Simulation summary

Ga2AlAs3 (space group P63mc) by optB88-vdW -> average volume per atom 24.1 Å^3/atom
InGaAlP3 (space group P3m1) by GFN1-xTB (tight binding) -> average volume per atom 23.2 Å^3/atom
ZrTe3 (space group P21/m) by r²SCAN+rVV10 -> average volume per atom 29.6 Å^3/atom [experiment: volume = 28.95 Å³/atom (293 K, diffraction)]
V3Sb2 (space group R-3m), -2% biaxial strain in the (0001) plane by MACE-MPA-0 (machine-learned potential) -> average volume per atom 17.5 Å^3/atom
Ta2O5 (space group C2/m), -1.5% biaxial strain in the (001) plane by DFT (LDA) -> average volume per atom 13.0 Å^3/atom [experiment: unstrained Ta2O5 (Pmmm): volume = 12.73 Å³/atom (diffraction)]
Al3PAs2 (space group Imm2) by PET-OMAD-S (machine-learned potential) -> average volume per atom 22.0 Å^3/atom
HfZrGe2O8 (space group I-4) by DFT-PBE -> average volume per atom 10.7 Å^3/atom
LaPtMnGe2 (space group P4/nmm) by DFT-PBE -> average volume per atom 19.4 Å^3/atom
SiSn (space group Pm-3m) by GFN1-xTB (tight binding) -> average volume per atom 17.2 Å^3/atom
Mg2GeSiO6 (space group R3) by DFT (LDA) -> average volume per atom 9.2 Å^3/atom
ZrTi3Se5Te3 (space group P3m1) by rev-vdW-DF2 -> average volume per atom 24.2 Å^3/atom
delta-TaNi3, +1.5% uniaxial strain along [001] by EAM (force field) -> average volume per atom 12.0 Å^3/atom [experiment: unstrained TaNi3 (Pmmn): volume = 12.34 Å³/atom (diffraction)]
PbAl2 (space group Immm) by PET-MAD-S 1.6 (machine-learned potential) -> average volume per atom 21.7 Å^3/atom
Pb3CdS4 (space group Pmmm) by revPBE -> average volume per atom 26.2 Å^3/atom
HfWO5 (space group Pmn21), +1% biaxial strain in the (010) plane by PET-OMat-S (machine-learned potential) (remark: doubtful) -> average volume per atom 14.8 Å^3/atom
AlBN2 (space group R3m), -2% biaxial strain in the (0001) plane by DFT-r2SCAN -> average volume per atom 7.9 Å^3/atom